{"compound": "Co3NiCu3", "space_group": "R3m", "method": "DFT (PBEsol)", "average DOS within approximately ±0.2 eV of the Fermi level [states/eV per atom]": 0.886, "DOS spin polarization near E_F [%]": -62.04, "maximum spin magnetic moment on a single atom [μB]": 1.638}
{"compound": "A15 AlMo₃", "system": "Fe-on-Mo substitution, 16.7% Fe-doped", "method": "DFT (PBEsol)", "average DOS within approximately ±0.4 eV of the Fermi level [states/eV per atom]": 0.647}
{"compound": "tetragonal Rh₄V₃Ti", "space_group": "I4/mmm, no. 139", "method": "r2SCAN meta-GGA", "cell volume per atom [Å³ per atom]": 13.8}
{"compound": "rhombohedral AgPdPt₂Mg₄(112̄0) surface", "space_group": "R3̄m, no. 166", "system": "9.0-Å-thick slab", "method": "PET-OMat-S (machine-learned potential)", "surface energy [J/m²]": 1.00}
{"compound": "triclinic Ge₃SSeTe", "space_group": "P1, no. 1", "system": "neutral Te-on-Se antisite defect (3-fold site), 36-site supercell, all Δμ = 0 relative to the elemental phases", "method": "HSE06 hybrid DFT", "remark": "doubtful: it includes the strain energy of another functional's geometry", "formation energy E_f [eV]": 0.26}
{"compound": "orthorhombic HfGeSiN₄", "space_group": "I2₁2₁2₁, no. 24", "system": "neutral Ge-on-Si antisite defect, 28-atom supercell", "method": "HSE06 hybrid DFT", "theoretical largest gap near E_F [eV]": 4.019, "theoretical E_LUMO − E_HOMO [eV]": 4.019}
{"compound": "YSc2Hf3N6", "space_group": "C2/m", "system": "neutral Hf vacancy (site 2 of 2), 36-atom cell", "method": "r²SCAN+SOC", "average DOS within approximately ±0.4 eV of the Fermi level [states/eV per atom]": 0.188}
{"compound": "tetragonal Ni₂Co₅Fe", "space_group": "I4/mmm, no. 139", "method": "r2SCAN meta-GGA", "cell volume per atom [Å³ per atom]": 10.9}
{"compound": "monoclinic ordered W₀.₂₅Mo₀.₇₅S₀.₇₅Te₁.₂₅", "space_group": "Pm, no. 6", "system": "neutral S vacancy defect (site 2 of 3), 24-site supercell, all Δμ = 0 relative to the elemental phases", "method": "PET-MAD-S 1.6 (machine-learned potential)", "remark": "doubtful: it includes the strain energy of another functional's geometry", "formation energy E_f [eV]": 3.22}
{"compound": "SrScHfPt2", "space_group": "I-4m2", "method": "mBEEF", "average DOS within approximately ±0.2 eV of the Fermi level [states/eV per atom]": 0.837}
{"compound": "monoclinic CrMoNb₂N₄", "space_group": "Pm, no. 6", "system": "neutral N vacancy defect (next to 3 Cr and 3 Nb), 32-atom supercell", "method": "r²SCAN+rVV10", "average DOS within approximately ±0.4 eV of the Fermi level [states/eV per atom]": 0.324, "DOS spin polarization near E_F [%]": -1.90, "total magnetic moment per cell [μB]": 0.212, "maximum spin magnetic moment on a single atom [μB]": 2.615}
{"compound": "monoclinic ThPo₂Br₂", "space_group": "C2/m, no. 12", "method": "r2SCAN meta-GGA", "remark": "doubtful: it includes the strain energy of another functional's geometry", "formation enthalpy [eV per atom]": -1.40}
{"compound": "orthorhombic Zn₂HgO₃(010) surface", "space_group": "Fdd2, no. 43", "system": "5.1-Å-thick slab", "method": "HSE06 hybrid DFT", "theoretical E_gap [eV]": 3.19}
{"compound": "Au2Zn3", "space_group": "Fdd2", "system": "(100) surface, 4.6 Å film", "method": "r2SCAN meta-GGA", "remark": "doubtful", "work function [eV]": 4.56}
{"compound": "tetragonal SnPt₂MgSr", "space_group": "I4̄m2, no. 119", "method": "HSE06 hybrid DFT", "average DOS within approximately ±0.4 eV of the Fermi level [states/eV per atom]": 0.383}
{"compound": "tetragonal Ni₂Rh₃", "space_group": "I4/mmm, no. 139", "system": "neutral Ni-on-Rh antisite defect (next to 8 Ni and 4 Rh), 25-atom supercell", "method": "HSE06 hybrid DFT", "remark": "doubtful: the cells may be in different spin or electronic states, so their differences needn't come from the stated change", "average DOS within approximately ±0.4 eV of the Fermi level [states/eV per atom]": 0.527}
{"compound": "tetragonal Al₄Mn₅Ta", "space_group": "P4/mmm, no. 123", "system": "Re-on-Mn substitution (site 2 of 3), 1 of 20 replaced", "method": "PET-OMat-S (machine-learned potential)", "substitutional energy [eV]": 0.32}
{"compound": "cubic IrWO₆", "space_group": "Fm3̄m, no. 225", "system": "Nb-on-W substitution, 1 of 4 replaced", "method": "DFT (PBEsol)", "substitutional energy [eV]": -0.57}
{"compound": "orthorhombic Y₂S₃", "space_group": "Pnma, no. 62", "measured": "Y2S3 (P21/m): volume = 23.57 Å³/atom (293 K, diffraction)", "method": "r²SCAN+D3(BJ)", "cell volume per atom [Å³ per atom]": 21.3}
{"compound": "monoclinic Ga₈NiCo₃Ba₄", "space_group": "Cm, no. 8", "method": "DFT (PBEsol)", "average DOS within approximately ±0.4 eV of the Fermi level [states/eV per atom]": 0.716, "mixing energy relative to BaNiGa₂ and BaCoGa₂ in the Cmcm structure [meV per atom]": 0.114}
{"compound": "orthorhombic Cu₂CaO₃", "space_group": "Pmmn, no. 59", "measured": "a = 9.949 Å (orthorhombic buckled two-leg ladder, 10 K, Pmmn setting, neutron powder diffraction, on the paper's own axes)", "method": "r2SCAN meta-GGA", "lattice constant a [Å]": 4.055, "unit cell dimension b [Å]": 10.21, "c lattice constant [Å]": 3.522}
{"compound": "rhombohedral In₄MnMgSe₈", "space_group": "R3m, no. 160", "system": "S-on-Se substitution (next to 3 In and 1 Mg), 1 of 16 replaced", "method": "r2SCAN meta-GGA", "remark": "not the ground state", "lattice constant a [Å]": 8.008, "c lattice constant [Å]": 19.39, "average distance from the impurity site to the 4 nearest atoms [Å]": 2.627, "relative change in mean atomic volume [%]": -0.869}
{"compound": "orthorhombic CuIr₂Sr₂Si₃", "space_group": "Amm2, no. 38", "method": "r2SCAN meta-GGA", "average DOS within approximately ±0.4 eV of the Fermi level [states/eV per atom]": 0.382}
{"compound": "monoclinic Ga₂La₃Ge₄(110) surface", "space_group": "C2/m, no. 12", "system": "12.0-Å-thick slab", "method": "DFT (PBEsol)", "average DOS within approximately ±0.2 eV of the Fermi level [states/eV per atom]": 0.377}
{"compound": "tetragonal Al₅Ni₃PtRu(110) surface", "space_group": "P4mm, no. 99", "system": "8.4-Å-thick slab", "method": "HSE12", "theoretical E_gap [eV]": 0.00}
{"compound": "tetragonal NbTiZr₂N₄(110) surface", "space_group": "P4mm, no. 99", "system": "8.9-Å-thick slab", "method": "r2SCAN meta-GGA", "average distance from each atom to its closest neighbor [Å]": 2.133, "film thickness measured between the outermost atomic centers [Å]": 7.115, "separation of the closest pair of atoms [Å]": 2.013}
{"compound": "cubic Rh₂CoSe₄", "space_group": "Fd3̄m, no. 227", "method": "DFT (PBEsol)", "formation enthalpy [eV per atom]": -0.38}
{"compound": "rhombohedral CrFrSe₂", "space_group": "R3m, no. 160", "method": "r²SCAN+SOC", "net magnetic moment μ [μB/atom]": 0.75}
{"compound": "monoclinic AlNa₃F₆", "space_group": "P2₁/c, no. 14", "system": "Ge-on-Al substitution, 1 of 4 replaced", "method": "HSE06 hybrid DFT", "theoretical largest gap near E_F [eV]": 5.343, "theoretical E_LUMO − E_HOMO [eV]": 1.688, "total magnetic moment per cell [μB]": 1, "maximum spin magnetic moment on a single atom [μB]": 0.307}
{"compound": "tetragonal Cd₂GeSe₄(101) surface", "space_group": "I4̄2m, no. 121", "system": "15.7-Å-thick slab", "method": "r2SCAN meta-GGA", "surface energy [J/m²]": 0.27}
{"compound": "trigonal ordered TiPtS₀.₅Se₃.₅", "space_group": "P3m1, no. 156", "system": "Sb-on-Se substitution (site 6 of 7), 1 of 21 replaced", "method": "MS-B86bl", "average DOS within approximately ±0.4 eV of the Fermi level [states/eV per atom]": 0.296}
{"compound": "rhombohedral Sc₅C", "space_group": "R3̄m, no. 166", "system": "P-on-C substitution, 1 of 4 replaced", "method": "DFT-LDA", "remark": "doubtful: it includes the strain energy of another functional's geometry", "substitutional energy [eV]": -0.77}